Calculated properties

rutile GeO2 (space group P42/mnm), +3.6% shear strain between [001] and [100] by r2SCAN → lowest optical phonon at the zone centre (negative if imaginary) 165.6 cm⁻¹, mean electronic relative permittivity 4.013, long-wavelength refractive index (mean over directions) 2.003 [experiment: unstrained GeO2 (P42/mnm): electronic permittivity = 4.1 (in the basal plane); unstrained GeO2 (crystalline, 6-coordinated Ge, P42/mnm): refractive index = 2.016 (at 589 nm, mean over crystal directions if anisotropic)]
Na2Cu2ZrTe4 (space group C2/m) by SevenNet-0 (machine-learned potential) → lowest optical phonon at the zone centre (negative if imaginary) 21.11 cm⁻¹